DFT results

compound  symmetry  case  method  ΔHf [eV per atom]  experiment
AgCd  Pnma, No. 62  -  DFT (r2SCAN)  -0.06  AgCd (Pm-3m): formation enthalpy = -18 kJ/mol, or -0.093 eV/atom
Zn2TeI2  R-3m  -  HSE06+D3  -0.30  -
CsCu2S2  Pnnm, No. 58  -  rev-vdW-DF2  -0.62  -
Bi2OS2  P4/nmm, No. 129  -  r2SCAN+rVV10  -0.79  -
Ge2IrTh2  C2/m, No. 12  -  DFT (r2SCAN)  -0.93  -
NaSn2Sr  Cmcm, No. 63  -  DFT (r2SCAN)  -0.37  -
BeH2  I-42d, No. 122  -  DFT (r2SCAN)  -0.09  BeH2 (phase not stated): formation enthalpy = -4.6 kcal/mol, or -0.0665 eV/atom (298.15 K)
AsGeK  P3m1, No. 156  -  r2SCAN+rVV10  -0.39  -
LiPdSr  P-6m2, No. 187  -  DFT (r2SCAN)  -0.36  -
CaN2Ti2  I4/mmm, No. 139  -  DFT (r2SCAN)  -0.90  -
Ir5P2ScTi  P4/mmm, No. 123  -  DFT (r2SCAN)  -0.96  -
BaBi2KO6  Fm-3m, No. 225  -  DFT (r2SCAN)  -1.66  -
BLi3N2  P4_2/mnm, No. 136  -  hybrid DFT (HSE06)  -0.86  formation enthalpy = -534.5 kJ/mol (high-temperature oxide melt drop solution calorimetry)
O4PPr  I4_1/a, No. 88  spin polarisation off  r2SCAN+rVV10  -3.25  O4PPr (P21/c): formation enthalpy = -1983 kJ/mol, or -3.426 eV/atom (powder, 298 K, oxide melt solution calorimetry)
Cs2PaF7  C2/c  -  DFT (r2SCAN)  -3.77  -
YbAg2Si2  I4/mmm  -  DFT (r2SCAN)  -0.35  -